Computed values

Formula	Space group	Method	Cell volume per atom [Å³ per atom]	expt.
Hf$_3$Rh$_2$O$_9$	C2/c, no. 15	r2SCAN	11.9	-
Ba8Pt3P	R-3m	r²SCAN+rVV10	45.8	-
EuP5O14	P2_1/c	r2SCAN	12.7	-
Bi$_3$Zr$_5$	P6$_3$/mcm, no. 193	r²SCAN+rVV10	23.7	-
GaMo$_{15}$W$_{16}$	Immm, no. 71	r2SCAN	15.7	-
InLi$_2$	Cmcm, no. 63	r2SCAN	18.6	-
CdZn2As2	P42/nmc	r2SCAN	22.1	-
ZnAs$_2$O$_4$	P4$_2$/mbc, no. 135	HSE06	14.5	ZnAs2O4 (P21/c): volume 14.33 Å³/atom (diffraction)
WSnO$_4$	Pnna, no. 52	r2SCAN	13.8	volume 13.65 Å³/atom (diffraction)
K4OS	Pnna	HSE06	29.8	-
AcCa$_2$PBr$_4$	P3m1, no. 156	r2SCAN	34.0	-
ordered Ge$_{0.25}$Si$_{0.75}$	P$\bar{3}$m1, no. 164	r2SCAN	20.7	-
breithauptite (NiSb)	P63/mmc	revTPSS	17.1	volume 17.28 Å³/atom (diffraction)
NiCo	R$\bar{3}$m, no. 166	r2SCAN	10.6	-
OsSeS	Pca2$_1$, no. 29	HSEsol	15.7	-
Ta2Si	I4/mcm	PBEsol	15.8	-